Computed values

ScSbSe2Te (space group R3m) by PET-OMat-S+D3(BJ) (machine-learned potential) => min. optical phonon freq. at Γ (imag. as negative) 53.81 1/cm
Y2Sc3InP6 (space group Cm) by DFT-PBE => mass per unit volume 4.112 g/cm³, average nearest-neighbour interatomic distance 2.701 angstrom, cell parameter a 16.95 angstrom, cell parameter along the b axis 3.879 angstrom, c-axis lattice parameter 7.740 angstrom, cell angle beta (conventional cell) 103.2 degrees
Sr6GaN5 (space group P63/mcm), +2% biaxial strain in the (0001) plane by SevenNet-l3i5+D3(BJ) (machine-learned potential) => volume per atom 21 Å³/atom [observed: unstrained Sr6GaN5 (P63/mcm): volume = 20.85 Å³/atom (173 K, diffraction)]
Ga2S2Te (space group I41md), -1.2% biaxial strain in the (001) plane by DFT-PBEsol => volume per atom 25 Å³/atom
Ta3W2Ru5 (space group P4/mmm) by DFT-PBEsol => heat of formation -0.1 eV atom⁻¹
CuAl3 (space group P4/mmm) by r2SCAN+D4 => volume per atom 14 Å³/atom
anti-NiAs-type NbN by DFT-PBEsol => electronic density of states near the Fermi level (within about 0.2 eV) 0.200 states/eV per atom
Ag2InSn (space group P3m1), -1.6% biaxial strain in the (0001) plane by DFT-r2SCAN (remark: doubtful) => electronic density of states near the Fermi level (within about 0.2 eV) 0.350 states/eV per atom
ZnSnPAs (space group I212121) by MACE-MPA-0+D3(BJ) (machine-learned potential) => volume per atom 24 Å³/atom
Sn3GeO4 (space group Cm), at 2 GPa by GLLB-SC => average electron effective mass 0.31 m0
KLiTa2O6 (space group R32) by DFT-PBEsol => mass per unit volume 6.973 g/cm³, average nearest-neighbour interatomic distance 2.074 angstrom, cell parameter a 5.497 angstrom, mean bond length between the Ta site and its 6 nearest neighbours 1.987 angstrom
Sr2SnTiO6 (space group P4/mmm) by PBE+rVV10L => heat of formation -2.8 eV atom⁻¹
MgZnTe2 (space group P-4m2), +3% biaxial strain in the (001) plane by DFT-PBEsol => volume per atom 31 Å³/atom
Ge4SSe3 (space group Pm) by rev-vdW-DF2 => heat of formation -0.3 eV atom⁻¹
Cu2InScO4 (space group C2/m), on the lattice of Cu2InAlO4 by DFT-PBEsol => average electron effective mass 0.52 m0
K2AuCuO4 (space group Amm2) by SevenNet-0 (machine-learned potential) => volume per atom 19 Å³/atom